When Ho2CuSb4 (space group P4_2/nmc) is calculated with r2SCAN+rVV10 (remark: 4f levels left out), the calculated energy gap is 0.0 eV.
When NiBi2Se (space group R-3m) is calculated with r2SCAN, from the Fermi surface, the direction-averaged plasma frequency is 3.13 eV.
When Cs2Re2S5 (space group R-3c) is calculated with r2SCAN+rVV10, the calculated Kane parameter Ep for the transition across the lowest direct bandgap is 0.00 eV.
When Tl6O2Se (space group P31m) is calculated with r2SCAN+rVV10, the average electron effective mass is 0.36 m_e.
We ran r²SCAN on α-germanium(II) telluride and found that its calculated Kane parameter Ep for the transition across the lowest direct bandgap is 4.61 eV and its calculated absorption onset relative to the band gap is 0.21 eV.
When LuTc4P2 (space group Cmmm) is calculated with PBEsol, the resistivity anisotropy ρ_max/ρ_min is 4.88, the electron-phonon resistivity at 300 K along the direction of highest conductivity is 15.45 micro-ohm cm, the 300 K nanowire resistivity for a square cross section 8 nm on a side is 26.8 micro-ohm cm, the electron momentum relaxation time at 300 K (Drude model) is 16.8 fs, the unscreened plasma energy ħω_p calculated with the PBEsol functional is 3.45 eV and the Ziman resistivity ρe-ph at T = 77 K is 2.80 micro-ohm cm.
When high-temperature hexagonal barium aluminum oxide is calculated with a calculation of effective masses (r2SCAN on HSE06's structure, without spin-orbit coupling), the mh* along the lightest direction is 1.51 m_e, the largest principal effective mass of holes is 18.87 m_e, the energy separation between the highest and second-highest valence bands at the VBM k-point is 0.43 eV, the smallest splitting between the lowest and next conduction bands near the conduction band minimum is 1.38 eV and the minimum splitting between the top two valence bands near the VBM is 0.00 eV.
When Tl2TeCl6 (space group Fm-3m) is calculated with the Bethe-Salpeter equation (on r2SCAN's bands), the lowest singlet exciton binding energy from the Bethe–Salpeter equation is 0.426 eV, the energy offset ΔE of the lowest optically bright exciton from the lowest singlet state is 0.000 meV, the total oscillator strength f_tot of the first bright exciton is 1.66 per nm³ and the exciton singlet–triplet splitting is 901.6 meV.
When TiCuH (space group P4/mmm) is calculated with r²SCAN, the magnetic moment is 0.0 Bohr magnetons per atom.
When BiB3O6 (space group C2) is calculated with r2SCAN+rVV10, the atomic volume is 10 Å^3/atom. Experimentally, it has a volume of 11.13 Å³/atom (diffraction).
We ran the Bethe-Salpeter equation (on r2SCAN's bands) on CsUO3Cl (space group P2_1/m) and found that its total oscillator strength f_tot of the first bright exciton is 0.16 per nm³, its exciton singlet–triplet splitting is 605.3 meV, its first bright exciton's oscillator strength in its most strongly absorbed polarisation is 0.5 per nm³, its lowest singlet exciton binding energy from the Bethe–Salpeter equation is 1.606 eV and its energy offset ΔE of the lowest optically bright exciton from the lowest singlet state is 154 meV.
When PbBI5 (space group P4/n) is calculated with r2SCAN+rVV10, averaged at 300 K, the ⟨mh*⟩ is 0.48 m_e.